DFT results

formula  space group  system  lab value  functional  remark  result
ScInCdO4  #160  -  -  SevenNet-l3i5 (machine-learned potential)  -  elastic stiffness constant C44 30.25 GPa; VRH Poisson's ratio 0.370; aggregate compressional wave velocity V_P 5.689 km/s; v_t (polycrystal) 2.582 km/s; Debye temperature from elastic constants 357.7 K
AlZnFeCr  #99  -  -  DFT-PBE  -  unit-cell edge length a 3.074 angstrom; unit-cell edge length c 5.665 angstrom; calculated density 6.213 g/cm3; mean distance to the closest neighbouring atom 2.568 angstrom
InScO3  Pm-3m  -  -  DFT-PBEsol  -  cell volume per atom 13 Å³ per atom
NbTaLi2O6  #5  ε = +1.5% along [010], all other strain components zero  -  DFT-PBE  doubtful  m_e* 3.94 mₑ
InKSe2  #122  -  InKSe2 (C2/c): volume = 31.17 Å³/atom (diffraction)  DFT-PBEsol  -  cell volume per atom 32 Å³ per atom
Zn5MgAs4  #111  -  -  PET-OMat-S (machine-learned potential)  -  cell volume per atom 22 Å³ per atom
Sn4PdCo  #123  lattice fixed to that of CoNiSn4  -  DFT-PBEsol  -  mean distance to the closest neighbouring atom 2.636 angstrom; mean bond length between the Pd site and its 8 nearest neighbours 2.701 angstrom
WAlN2  #187  -  -  DFT-PBEsol  -  cell volume per atom 10 Å³ per atom
stannite-type copper cadmium tin selenide  -  ε_biax = -0.5% in the (001) plane  unstrained Cu2CdSnSe4 (I-42m): volume = 24.26 Å³/atom (diffraction)  DFT (LDA)  -  cell volume per atom 23 Å³ per atom
Pb2Sn2CGe3  #160  -  -  DFT-PBEsol  -  heat of formation 0.5 eV per atom
Bi2Sb2STe5  #6  uniaxial strain ∥ [100]: +4.5%  -  PBE+D3(BJ)  -  energy relative to the unstrained structure 9.009 meV atom⁻¹; uniaxial normal stress (compression negative) 2.042 GPa
Co3Ni5B4  Amm2  at 8 GPa  -  DFT-PBE  -  cell volume per atom 8 Å³ per atom